Calculated properties

## B1 NaI, (110) in-plane biaxial strain of +0.8%
PBEsol results
atomic volume: 33.0 A^3/atom
experiment: unstrained NaI (Fm-3m): volume = 33.90 Å³/atom (diffraction)

## In4GaP2Sb3 (R3m)
PET-OMat-S (machine-learned potential) results
atomic volume: 31.0 A^3/atom

## MgScAlO4 (R3m), ε_[11-20] = -0.8%, uniaxial
SevenNet-l3i5 (machine-learned potential) results
atomic volume: 11.0 A^3/atom

## NiFe (R-3m)
PET-OMat-S (machine-learned potential) results
atomic volume: 11.2 A^3/atom
experiment: NiFe (P4/mmm): volume = 11.49 Å³/atom (diffraction)